Calculations on Ni₄Cu₃Al₇ in P3m1 with PBEsol yield an electronic DOS in a window of about ±0.4 eV centered on the Fermi energy of 0.685 states/eV per atom, a spin polarisation in the vicinity of the Fermi level of -26.69 % and a maximum spin magnetic moment on a single atom of 0.622 μB.
Calculations on rhombohedral bismuth selenide in R-3m with PBE+D3(BJ) yield an average volume per atom of 28.2 Å³/atom. When it is measured, the volume is 28.38 Å³/atom (diffraction).
With PBEsol, we obtain for In₅P₃Bi₂ in I-4m2 (lattice parameters set to In₅P₃Sb₂ values) a bulk modulus K of 60 GPa.
Calculations on Ba₃Ti₂O₇ in Fmm2 (-1% equibiaxial strain in (001)) with PBEsol yield an electron effective mass m* of 0.82 m₀.
Calculations on NaNbSeS in P-6m2 with LDA yield an electron effective mass m* of 0.50 m₀.
Calculations on Pb₅S₄Se in C2/m (-1.5% equibiaxial strain in (001)) with PBE yield an average volume per atom of 27.0 Å³/atom.
With GW (G0W0@PBE), we obtain for cubic BaTiO3 in Pm-3m (+0.75% shear strain between [110] and [001]) a calculated smallest direct gap of 3.128 eV. As measured, unstrained BaTiO3 (Pm-3m) has a band gap of 3.41 eV (thermal gap from high-temperature equilibrium conductivity (above 600 C), conductivity minimum vs PO2).
With r2SCAN, we obtain for a sheet of AlSe an average distance from each atom to its closest neighbor of 2.449 Å, a thickness between the outermost atoms of 4.857 Å, a cell parameter a of 3.755 Å and a mean distance d_avg of the 4 nearest atoms from the Al site of 2.481 Å.
Calculations on WMo2VTe8 in Pm (-0.5% biaxial strain in the (001) plane) with PBE+D3(BJ) yield a cell parameter a of 6.288 Å, a b-axis lattice constant of 3.452 Å, a unit-cell parameter c of 13.14 Å, a ρ of 8.446 g/cm3, an average distance from each atom to its closest neighbor of 2.712 Å and a minimum distance from Te to its nearest neighbors of 2.657 Å.
Calculations on molybdenum with PBE yield an elastic modulus C44 of 102.0 GPa. Experiment gives it a C44 of 109.2 GPa (bcc, 298 K).
With optB88-vdW, we obtain for PbGe₄Se₃Te₂ in R3m (-1.2% equibiaxial strain in (0001)) an average volume per atom of 27.7 Å³/atom.
With PBEsol, we obtain for TaNbV₂O₁₀ in P4 an elastic modulus C33 of 138.4 GPa, an elastic modulus C44 of 39.72 GPa, a Poisson's ratio (Hill) of 0.186, a polycrystalline P-wave velocity of 5.201 km s⁻¹, a vt (polycrystal) of 3.229 km s⁻¹ and an elastic Debye temperature θD of 448.6 K.
Calculations on Ba₂H₃NSe₆ in P-62m with PBE+D3 yield a formation enthalpy of -0.60 eV per atom.
With PBE, we obtain for WMoO₆ in Amm2 (-1.5% uniaxial strain parallel to [010]) a cell parameter a of 7.468 Å, a b-axis lattice constant of 5.476 Å, a unit-cell parameter c of 5.632 Å, a ρ of 5.418 g/cm3, an average distance from each atom to its closest neighbor of 1.800 Å and a minimum distance from Mo to its nearest neighbors of 1.740 Å.
Calculations on aluminum tantalate in I4₁/a with HSE06@PBE yield a calculated band gap of 5.53 eV.
With rSCAN, we obtain for NaLiS2 in P3m1 a calculated smallest direct gap of 1.481 eV.
Calculations on Ti₂Si₃C₅ in P3m1 with PBE yield a calculated smallest direct gap of 1.232 eV.
With PET-OMat-S (machine-learned potential), we obtain for PdNi3GeSi3 in Pm a frequency of the lowest Γ-point optical mode (negative values denote imaginary frequencies) of 118.5 1/cm.
With LDA, we obtain for Sb₂SiWO₈ in Pm an electron effective mass m* of 2.37 m₀.
Calculations on NbP in P-6m2 with PBE yield an average volume per atom of 16.0 Å³/atom.
Calculations on InAuPdSn in F-43m with r2SCAN yield a formation enthalpy of 0.00 eV per atom.
With SevenNet-0 (machine-learned potential), we obtain for WMoN₂ in P-3m1 (-1% equibiaxial strain in (11-20)) a strain energy Es of 3.996 meV/atom and a ⟨σ∥⟩ (tension positive) of -6.178 GPa.
Calculations on Nb₃V₃SnGe in Pmm2 (-2.4% uniaxial strain parallel to [010]) with PBE yield a longest Sn bond length in the first coordination shell of 2.882 Å and an average lateral strain of 0.717 %.
Calculations on CuZn₃O₄ in Imm2 with SevenNet-0 (machine-learned potential) (remark: doubtful: it relaxed to a cell whose proportions differ from the given one's by over 8%) yield a Voigt–Reuss–Hill shear modulus of 32.08 GPa, a Hill Young's modulus EH of 87.89 GPa, a Poisson's ratio (Hill) of 0.370, a polycrystalline P-wave velocity of 5.205 km s⁻¹, a vt (polycrystal) of 2.365 km s⁻¹ and an elastic Debye temperature θD of 349.5 K.